In the lab, AgGaS2 (I-42d) shows a = 5.743, c = 10.26 Å (chalcopyrite) and a density of 4.58 g/cm³.
Q: What does HSE06 give for chalcopyrite silver gallium disulfide in I-42d, #122?
A: The unit-cell parameter a is 5.770 angstrom, the unit cell dimension c is 10.46 angstrom, the ρ is 4.609 g cm⁻³, the average nearest-neighbor distance is 2.361 angstrom and the mean interatomic distance between sulfur and its 4 nearest neighbouring atoms is 2.431 angstrom.

Task: estimate the r²SCAN result for InSnSb in P63mc (-2.4% uniaxial strain along [0001]).
Answer: unit-cell parameter a 4.343 angstrom, unit cell dimension c 10.90 angstrom, ρ 6.624 g cm⁻³, average nearest-neighbor distance 3.047 angstrom, smallest first-neighbour distance of indium 3.117 angstrom and longest In bond length in the first coordination shell 3.166 angstrom

Q: What does HSE06 give for ZrMgTeO<sub>6</sub> in P312, #149 ((11-20)-plane biaxial strain: +3%)?
A: The unit-cell parameter a is 5.349 angstrom, the unit cell dimension c is 4.670 angstrom, the ρ is 5.001 g cm⁻³, the average nearest-neighbor distance is 1.964 angstrom, the smallest first-neighbour distance of magnesium is 2.147 angstrom and the longest Mg bond length in the first coordination shell is 2.526 angstrom.

When unstrained PdLi (Pm-3m) is measured, a = 2.977 Å (diffraction).
Q: What does r²SCAN give for CsCl-type PdLi in Pm-3m, #221 ((111)-plane biaxial strain: +2%)?
A: The unit-cell parameter a is 2.987 angstrom, the ρ is 7.070 g cm⁻³, the average nearest-neighbor distance is 2.530 angstrom, the smallest first-neighbour distance of palladium is 2.530 angstrom, the longest Pd bond length in the first coordination shell is 2.605 angstrom and the strain perpendicular to the (111) plane is -1.322 %.

Q: What does HSE06 give for AgYCa<sub>2</sub>Se<sub>4</sub> in P2/m, #10?
A: The unit-cell parameter a is 7.151 angstrom, the unit cell dimension b is 4.166 angstrom, the unit cell dimension c is 7.169 angstrom, the ρ is 4.886 g cm⁻³, the average nearest-neighbor distance is 2.898 angstrom and the angle between the a and c axes of the conventional cell is 109.4 °.

Task: estimate the r²SCAN result for MgSr<sub>5</sub>O<sub>6</sub> in C2/m, #12 ((100)-plane biaxial strain: +3%).
Answer: unit-cell parameter a 6.070 angstrom, unit cell dimension b 11.02 angstrom, unit cell dimension c 6.323 angstrom, ρ 4.675 g cm⁻³, average nearest-neighbor distance 2.453 angstrom and smallest first-neighbour distance of strontium 2.522 angstrom

Q: What does r²SCAN give for Hg4Zn2S3Se3 in P3m1 (-1.5% biaxial strain in the (0001) plane)?
A: The unit-cell parameter a is 4.069 angstrom, the unit cell dimension c is 20.90 angstrom, the ρ is 7.015 g cm⁻³, the average nearest-neighbor distance is 2.488 angstrom, the smallest first-neighbour distance of sulfur is 2.315 angstrom and the longest S bond length in the first coordination shell is 2.555 angstrom.

Q: What does HSE06 give for Ba<sub>3</sub>Sb<sub>2</sub>O<sub>8</sub> in R-3m, #166 ((0001)-plane biaxial strain: +2.4%)?
A: The unit-cell parameter a is 6.253 angstrom, the unit cell dimension c is 20.98 angstrom, the ρ is 5.494 g cm⁻³, the average nearest-neighbor distance is 2.038 angstrom, the smallest first-neighbour distance of antimony is 1.860 angstrom and the longest Sb bond length in the first coordination shell is 1.880 angstrom.

Task: estimate the r²SCAN result for In<sub>6</sub>NP<sub>2</sub>As<sub>3</sub> in P3m1, #156.
Answer: unit-cell parameter a 4.148 angstrom, unit cell dimension c 20.38 angstrom, ρ 5.413 g cm⁻³, average nearest-neighbor distance 2.490 angstrom, smallest first-neighbour distance of indium 2.165 angstrom and longest In bond length in the first coordination shell 2.635 angstrom

Q: What does r²SCAN give for RuTa<sub>3</sub> in P4/mmm, #123?
A: The unit-cell parameter a is 3.201 angstrom, the unit cell dimension c is 6.561 angstrom, the ρ is 15.91 g cm⁻³ and the average nearest-neighbor distance is 2.781 angstrom.

Task: estimate the r²SCAN result for TiRuRhAl in P4mm.
Answer: unit-cell parameter a 3.051 angstrom, unit cell dimension c 5.988 angstrom, ρ 8.306 g cm⁻³ and average nearest-neighbor distance 2.609 angstrom

Task: estimate the r2SCAN+rVV10 result for Ge<sub>4</sub>F<sub>4</sub>I<sub>3</sub>Br in Cm, #8.
Answer: unit-cell parameter a 8.598 angstrom, unit cell dimension b 8.016 angstrom, unit cell dimension c 9.598 angstrom, ρ 4.643 g cm⁻³, average nearest-neighbor distance 2.161 angstrom and angle between the a and c axes of the conventional cell 116.6 °

Q: What does r²SCAN give for Mo<sub>2</sub>Nb in Fmmm, #69?
A: The unit-cell parameter a is 3.193 angstrom, the unit cell dimension b is 4.550 angstrom, the unit cell dimension c is 13.50 angstrom, the ρ is 9.646 g cm⁻³ and the average nearest-neighbor distance is 2.721 angstrom.

Task: estimate the PBEsol result for Pt<sub>2</sub>RhTa<sub>3</sub> in P4/mmm, #123.
Answer: unit-cell parameter a 2.803 angstrom, unit cell dimension c 12.00 angstrom, ρ 18.25 g cm⁻³ and average nearest-neighbor distance 2.781 angstrom

Q: What does r²SCAN give for AlWNbTi in I-4m2, #119?
A: The unit-cell parameter a is 4.527 angstrom, the unit cell dimension c is 6.406 angstrom, the ρ is 8.893 g cm⁻³, the average nearest-neighbor distance is 2.773 angstrom and the mean interatomic distance between niobium and its 8 nearest neighbouring atoms is 2.773 angstrom.

Task: estimate the r²SCAN result for Cs4Na2PAs in P-6m2.
Answer: unit-cell parameter a 5.360 angstrom, unit cell dimension c 12.82 angstrom, ρ 3.558 g cm⁻³ and average nearest-neighbor distance 3.385 angstrom

Task: estimate the r²SCAN result for Li2CdI4 in Cmmm.
Answer: unit-cell parameter a 8.575 angstrom, unit cell dimension b 12.15 angstrom, unit cell dimension c 4.276 angstrom, ρ 4.723 g cm⁻³ and average nearest-neighbor distance 3.011 angstrom

Q: What does PBEsol give for NaClF6 in R-3 (remark: doubtful)?
A: The unit-cell parameter a is 7.661 angstrom, the unit cell dimension c is 6.390 angstrom and the mean bond length between the Na site and its 12 nearest neighbours is 2.784 angstrom.

Q: What does r2SCAN+D3(BJ) give for PtSn<sub>2</sub>S<sub>4</sub>Se<sub>2</sub> in C2/m, #12 ((100)-plane biaxial strain: +1%)?
A: The unit-cell parameter a is 12.91 angstrom, the unit cell dimension b is 3.721 angstrom, the unit cell dimension c is 8.937 angstrom, the ρ is 5.782 g cm⁻³, the average nearest-neighbor distance is 2.483 angstrom and the smallest first-neighbour distance of sulfur is 2.385 angstrom.

Task: estimate the r²SCAN result for ordered Sn<sub>0.375</sub>Si<sub>0.125</sub>Ge<sub>0.5</sub> in Cm, #8 (under 1 GPa).
Answer: unit-cell parameter a 14.06 angstrom, unit cell dimension b 4.196 angstrom, unit cell dimension c 7.304 angstrom, ρ 5.277 g cm⁻³, average nearest-neighbor distance 2.518 angstrom and smallest first-neighbour distance of germanium 2.459 angstrom

In the lab, NaH2N (orthorhombic, Fddd) shows a density of 1.39 g/cm³.
Task: estimate the HSE06+D3 result for NaH2N in P-421m.
Answer: unit-cell parameter a 4.310 angstrom, ρ 1.694 g cm⁻³, average nearest-neighbor distance 1.377 angstrom, smallest first-neighbour distance of nitrogen 1.024 angstrom and longest N bond length in the first coordination shell 1.024 angstrom

Experimentally, NaO2Cl (C2/c) has b = 6.442 Å (diffraction, on the paper's own axes). Experimentally, unstrained NaO2Cl (C2/c) has a density of 2.5 g/cm³.
Q: What does r²SCAN give for NaO<sub>2</sub>Cl in C2/c, #15 (+0.5% [001] uniaxial strain)?
A: The unit-cell parameter a is 6.509 angstrom, the unit cell dimension b is 6.384 angstrom, the unit cell dimension c is 6.463 angstrom, the ρ is 2.544 g cm⁻³, the average nearest-neighbor distance is 1.779 angstrom and the smallest first-neighbour distance of sodium is 2.395 angstrom.

Experimentally, NaTaN2 (R-3m) at ambient pressure has a = 3.139, c = 16.925 Å.
Q: What does r²SCAN give for NaTaN2 in R-3m (at 5 GPa)?
A: The unit-cell parameter a is 3.102 angstrom, the unit cell dimension c is 16.56 angstrom, the ρ is 8.375 g cm⁻³, the average nearest-neighbor distance is 2.185 angstrom, the smallest first-neighbour distance of tantalum is 2.098 angstrom and the longest Ta bond length in the first coordination shell is 2.098 angstrom.

Task: estimate the r²SCAN result for Sr2Ir2GaSi in P4mm.
Answer: unit-cell parameter a 4.245 angstrom, unit cell dimension c 7.719 angstrom, ρ 7.851 g cm⁻³, average nearest-neighbor distance 2.683 angstrom and mean interatomic distance between gallium and its 4 nearest neighbouring atoms 2.537 angstrom